We ran EAM (force field) on Al2CoTi (space group R3m, No. 160) (remark: doubtful: it relaxed to a cell whose proportions differ from the given one's by over 8%) and found that its volume per atom is 15.5 Å3/atom.

When TeMoO6 (space group P4/mmm, No. 123) is calculated with SevenNet-0 (machine-learned potential), the lowest optical phonon frequency at Γ (imaginary shown as negative) is -247.4 cm-1.

We ran DFT (PBEsol) on calcite-type nitrate of soda (under 8 GPa pressure) and found that its change in cell volume is -16.45 %.

We ran MACE-MPA-0 (machine-learned potential) on ordered W0.5Mo0.5Zn6 (space group R-3m, No. 166) (-3% (0001) biaxial strain) and found that its strain-induced change in total energy is 26.62 meV/atom and its average in-plane stress (σxx + σyy)/2 (tensile > 0) is -9.248 GPa.

We ran DFT (PBE) on Al2PSb (space group P3m1) and found that its volume per atom is 25.2 Å3/atom.

When Al2YbSb2 (space group P-3m1, No. 164) is calculated with DFT (PBEsol), the formation energy from the elements is -0.32 eV/atom.

We ran PW91 on CdMgAsCl (space group P-6m2, No. 187) and found that its formation energy from the elements is -0.74 eV/atom.

When tungsten triselenide (space group Pm-3m, No. 221) is calculated with DFT-LDA (remark: doubtful: it includes the strain energy of another functional's geometry), the formation energy from the elements is 0.26 eV/atom.

We ran vdW-DF-C09 on cubic perovskite lead metastannate (under uniaxial strain of -2% in the [001] direction) (remark: doubtful) and found that its directionally averaged hole effective mass (harmonic mean) is 1.458 m_e.

We ran DFT-LDA on ordered W0.5Mo0.5SeTe (space group P-6m2, No. 187) (-0.5% (0001) biaxial strain) (remark: doubtful) and found that its effective mass of electrons is 0.49 m_e.

We ran rev-vdW-DF2 on PbSnCTe (space group R3m) (+1% uniaxial strain along [11-20]) (remark: doubtful) and found that its strain-induced change in total energy is 0.167 meV/atom.

We ran DFT (PBEsol) on NiCo (space group Pm-3m, No. 221) and found that its formation energy from the elements is 0.17 eV/atom.

When MgMnSe2 (space group R3m, No. 160) is calculated with MACE-MPA-0 (machine-learned potential) (remark: not the ground state), the lowest optical phonon frequency at Γ (imaginary shown as negative) is 46.92 cm-1.

When β-niobium subnitride (+2.4% (0001) biaxial strain) is calculated with PET-OMAD-S (machine-learned potential), the strain-induced change in total energy is 14.24 meV/atom and the average in-plane stress (σxx + σyy)/2 (tensile > 0) is 7.047 GPa.

We ran DFT (PBEsol) on Ag3Co3Fe2 (space group P4mm, No. 99) (same cell size and shape as Fe2Co3Cu3) and found that its mean distance to the closest neighbouring atom is 2.378 angstrom and its avg. NN distance at the Ag site (12 neighbors) is 2.570 angstrom.

When SnPb (space group I-4m2, No. 119) is calculated with DFT (PBE), the density of states within about 0.2 eV of the Fermi energy is 0.582 states/eV per atom and the Fermi velocity averaged over the Fermi surface is 11.80 10⁵ m/s.

In the lab, unstrained PbTaSe2 (P-6m2) shows a = 3.447, c = 9.353 Å (295 K, powder X-ray diffraction). When PbTaSe2 (space group P-6m2, No. 187) (under uniaxial strain of -1% in the [11-20] direction) is calculated with DFT (PBEsol), the a is 3.420 angstrom, the c-axis lattice parameter is 9.354 angstrom, the mass per unit volume is 9.635 g/cm³, the mean distance to the closest neighbouring atom is 2.683 angstrom, the d_min(Pb–first shell) is 3.016 angstrom and the maximum first-shell Pb–neighbour separation r_max is 3.016 angstrom.

We ran PET-OMAD-S (machine-learned potential) on W3Mo (space group P-1) and found that its formation energy from the elements is 0.00 eV/atom.

When NbTi3MoN5 (space group I4mm, No. 107) is calculated with rev-vdW-DF2, the density of states within about 0.2 eV of the Fermi energy is 0.485 states/eV per atom.

When AlY3N4 (space group P3m1, No. 156) (same cell size and shape as In3AlN4) is calculated with DFT (PBEsol), the Hill shear modulus is 22.09 GPa, the Young's modulus E in the Hill approximation is 63.86 GPa, the elastic constant C11 is 230.6 GPa, the elastic constant C12 is 165.8 GPa and the elastic constant C13 is 178.3 GPa.

When Ni2Si (space group Fm-3m) is calculated with DFT (PBEsol), the density of states within about 0.2 eV of the Fermi energy is 0.684 states/eV per atom and the Fermi velocity averaged over the Fermi surface is 4.393 10⁵ m/s.

When NbTi2PbO6 (space group P4/mmm, No. 123) is calculated with DFT (PBE) (remark: doubtful: it includes the strain energy of another functional's geometry), the formation energy from the elements is -2.06 eV/atom.

When NiPtTi2Si2 (space group P2_1/m, No. 11) (shear strain of +2.25% between the [100] and [010] directions) is calculated with MACE-MPA-0 (machine-learned potential), the strain-induced change in total energy is 2.821 meV/atom and the tangential stress is 2.822 GPa.

Measurements on unstrained AlAs (F-43m) find a band gap of 2.17 eV (298 K). We ran DFT (PBEsol) on zinc-blende AlAs (space group F-43m) (+2.25% biaxial strain in the (001) plane) and found that its theoretical bandgap is 1.10 eV.